## wurtzite indium(III) antimonide (P6_3mc), initial space group Cmc21
PET-MAD-S 1.6 (machine-learned potential) results
Hill-averaged shear modulus GH: 20.38 GPa
Hill Young's modulus EH: 52.92 GPa
single-crystal elastic constant C11: 73.36 GPa
single-crystal elastic constant C12: 32.33 GPa
single-crystal elastic constant C13: 23.88 GPa
single-crystal elastic constant C33: 86.35 GPa
measured: InSb (F-43m): shear modulus = 22.1 GPa (isotropic average of measured elastic constants); InSb (zincblende, F-43m): Young's modulus = 61.9 GPa (isotropic polycrystal average)

## monoclinic Ga1 N8 Sc3 Y4 (P2/m)
PET-OMat-S (machine-learned potential) results
Hill-averaged shear modulus GH: 101.3 GPa
Hill Young's modulus EH: 252.1 GPa
VRH Poisson's ratio: 0.244
polycrystalline longitudinal elastic wave velocity vl: 7.453 km s⁻¹
transverse wave speed cT in a polycrystalline solid: 4.338 km s⁻¹
Debye temperature derived from elastic moduli: 610.0 K

## Heusler LiAg2Sn
PET-OMat-S (machine-learned potential) results
Hill-averaged shear modulus GH: 13.18 GPa
Hill Young's modulus EH: 36.78 GPa
single-crystal elastic constant C11: 61.56 GPa
single-crystal elastic constant C12: 57.38 GPa
single-crystal elastic constant C44: 34.56 GPa
VRH Poisson's ratio: 0.396

## Cu2InGaO5 (P63/mmc)
SevenNet-l3i5 (machine-learned potential) results
Hill-averaged shear modulus GH: 29.22 GPa
Hill Young's modulus EH: 82.01 GPa
single-crystal elastic constant C11: 176.4 GPa
single-crystal elastic constant C12: 130.9 GPa
single-crystal elastic constant C13: 121.8 GPa
single-crystal elastic constant C33: 171.5 GPa

## rhombohedral Ga1 Mo3 Sn1 Zr3 (R3)
SevenNet-l3i5 (machine-learned potential) results
Hill-averaged shear modulus GH: 53.65 GPa
Hill Young's modulus EH: 143.9 GPa
single-crystal elastic constant C11: 212.7 GPa
single-crystal elastic constant C12: 109.9 GPa
single-crystal elastic constant C13: 122.8 GPa
single-crystal elastic constant C33: 223.4 GPa

## hexagonal Ni1 Pt1 Si1 (P6_3/mmc)
SevenNet-l3i5 (machine-learned potential) results
Hill-averaged shear modulus GH: 51.41 GPa
Hill Young's modulus EH: 143.8 GPa
single-crystal elastic constant C11: 367.5 GPa
single-crystal elastic constant C12: 239.9 GPa
single-crystal elastic constant C13: 197.2 GPa
single-crystal elastic constant C33: 229.0 GPa

## tetragonal TaAs (tantalum arsenide) (I4_1md)
GGA-PBEsol results
remark: doubtful
Hill-averaged shear modulus GH: 98.10 GPa
single-crystal elastic constant C44: 90.25 GPa

## CdTe (cadmium telluride)
PET-OMat-S (machine-learned potential) results
Hill-averaged shear modulus GH: 12.68 GPa
Hill Young's modulus EH: 33.85 GPa
ΔE relative to the WZ phase: -1.65 meV/atom
VRH Poisson's ratio: 0.335
polycrystalline longitudinal elastic wave velocity vl: 3.055 km s⁻¹
transverse wave speed cT in a polycrystalline solid: 1.521 km s⁻¹
measured: shear modulus = 13.9 GPa (polycrystal), Young's modulus = 36.52 GPa (cubic), Poisson's ratio = 0.4, longitudinal speed of sound = 3.08 km/s, transverse speed of sound = 1.7 km/s (zincblende, 300 K)

## cubic Cd1 Hf2 O6 Sr1 (Fm-3m)
GGA-PBEsol results
Hill-averaged shear modulus GH: 89.53 GPa
Hill Young's modulus EH: 230.0 GPa
single-crystal elastic constant C11: 368.1 GPa
single-crystal elastic constant C12: 82.87 GPa
single-crystal elastic constant C44: 64.96 GPa
VRH Poisson's ratio: 0.284

## trigonal S3 Sn2 Zn1 (P-3m1)
PET-OMAD-S (machine-learned potential) results
Hill-averaged shear modulus GH: 24.03 GPa
Hill Young's modulus EH: 64.51 GPa
single-crystal elastic constant C11: 87.10 GPa
single-crystal elastic constant C12: 53.82 GPa
single-crystal elastic constant C13: 53.93 GPa
single-crystal elastic constant C33: 122.9 GPa

## elpasolite Rb2NaYF6
GGA-PBE results
Hill-averaged shear modulus GH: 18.78 GPa
Hill Young's modulus EH: 47.54 GPa
single-crystal elastic constant C11: 63.42 GPa
single-crystal elastic constant C12: 19.06 GPa
single-crystal elastic constant C44: 16.80 GPa

## Nb (Im-3m)
GFN1-xTB (tight binding) results
Hill-averaged shear modulus GH: 35.92 GPa
Hill Young's modulus EH: 96.13 GPa
single-crystal elastic constant C11: 140.7 GPa
single-crystal elastic constant C12: 78.10 GPa
single-crystal elastic constant C44: 39.37 GPa
VRH Poisson's ratio: 0.338
measured: shear modulus = 37.5 GPa (bcc, polycrystal, 298 K), Young's modulus = 104.9 GPa (bcc), C11 = 246 GPa (cubic, single crystal, 298 K), C12 = 134.5 GPa (bcc, single crystal, 300 K, adiabatic), C44 = 28.7 GPa (bcc, single crystal, adiabatic), Poisson's ratio = 0.38 (annealed)

## SnSi5C6 (P3m1)
PET-OMat-S (machine-learned potential) results
Hill-averaged shear modulus GH: 157.5 GPa
Hill Young's modulus EH: 367.4 GPa
single-crystal elastic constant C11: 399.4 GPa
single-crystal elastic constant C12: 86.05 GPa
single-crystal elastic constant C13: 50.25 GPa
single-crystal elastic constant C33: 481.1 GPa

## trigonal Mg3 Se1 Te2 (P3m1)
PET-OMat-S+D3(BJ) (machine-learned potential) results
Hill-averaged shear modulus GH: 11.65 GPa
Hill Young's modulus EH: 31.88 GPa
single-crystal elastic constant C11: 60.23 GPa
single-crystal elastic constant C12: 33.46 GPa
single-crystal elastic constant C13: 27.39 GPa
single-crystal elastic constant C33: 65.35 GPa

## trigonal Ge3 Pb1 Si2 (P3m1)
PET-OMat-S (machine-learned potential) results
Hill-averaged shear modulus GH: 28.94 GPa
Hill Young's modulus EH: 73.36 GPa
single-crystal elastic constant C11: 91.86 GPa
single-crystal elastic constant C12: 28.62 GPa
single-crystal elastic constant C13: 33.87 GPa
single-crystal elastic constant C33: 97.44 GPa

## orthorhombic Cu3 In5 Sb1 Sn3 (Amm2)
PET-OMat-S (machine-learned potential) results
Hill-averaged shear modulus GH: 6.98 GPa
Hill Young's modulus EH: 19.96 GPa

## LiAsSe2 (C2/m)
GGA-PBEsol results
Hill-averaged shear modulus GH: 19.22 GPa
Hill Young's modulus EH: 47.73 GPa
relative energy E_rel (reference: Cc structure): 13.03 meV/atom
VRH Poisson's ratio: 0.242
polycrystalline longitudinal elastic wave velocity vl: 3.416 km s⁻¹
transverse wave speed cT in a polycrystalline solid: 1.994 km s⁻¹

## zinc-blende cadmium selenide (F-43m)
r²SCAN results
Hill-averaged shear modulus GH: 15.08 GPa
Hill Young's modulus EH: 41.26 GPa
single-crystal elastic constant C11: 63.12 GPa
single-crystal elastic constant C12: 46.45 GPa
single-crystal elastic constant C44: 22.42 GPa
measured: CdSe (F-43m): Young's modulus = 53 GPa (film, on GaSb (211)B substrate, nanoindentation); CdSe (P63mc): shear modulus = 15.3 GPa

## B2 ScAg (Pm-3m)
PET-MAD-S 1.6 (machine-learned potential) results
Hill-averaged shear modulus GH: 35.87 GPa
Hill Young's modulus EH: 93.26 GPa
single-crystal elastic constant C11: 107.8 GPa
single-crystal elastic constant C12: 62.75 GPa
single-crystal elastic constant C44: 49.00 GPa
VRH Poisson's ratio: 0.300

## PtSn2 (Fm-3m), on the lattice of PtGa2
PET-MAD-S 1.6 (machine-learned potential) results
Hill-averaged shear modulus GH: 46.42 GPa
Hill Young's modulus EH: 133.4 GPa
single-crystal elastic constant C11: 437.7 GPa
single-crystal elastic constant C12: 314.3 GPa
single-crystal elastic constant C44: 38.33 GPa
VRH Poisson's ratio: 0.437

## rock-salt lanthanum monotelluride (Fm-3m)
PET-OMAD-S (machine-learned potential) results
Hill-averaged shear modulus GH: 14.88 GPa
Hill Young's modulus EH: 41.99 GPa
single-crystal elastic constant C11: 164.4 GPa
single-crystal elastic constant C12: 35.17 GPa
single-crystal elastic constant C44: 1.75 GPa
VRH Poisson's ratio: 0.411

## NbCo2NiSi2 (Pmn21)
SevenNet-l3i5 (machine-learned potential) results
Hill-averaged shear modulus GH: 69.36 GPa
Hill Young's modulus EH: 187.4 GPa

## CuFe7C2 (P4/mmm)
PET-OMat-S (machine-learned potential) results
Hill-averaged shear modulus GH: 66.50 GPa
Hill Young's modulus EH: 179.2 GPa
single-crystal elastic constant C11: 288.1 GPa
single-crystal elastic constant C12: 177.8 GPa
single-crystal elastic constant C13: 121.8 GPa
single-crystal elastic constant C33: 339.4 GPa

## CdMgTe2 (P3m1)
GGA-PBEsol results
Hill-averaged shear modulus GH: 12.26 GPa
Hill Young's modulus EH: 33.26 GPa
single-crystal elastic constant C11: 56.59 GPa
single-crystal elastic constant C12: 32.90 GPa
single-crystal elastic constant C13: 26.74 GPa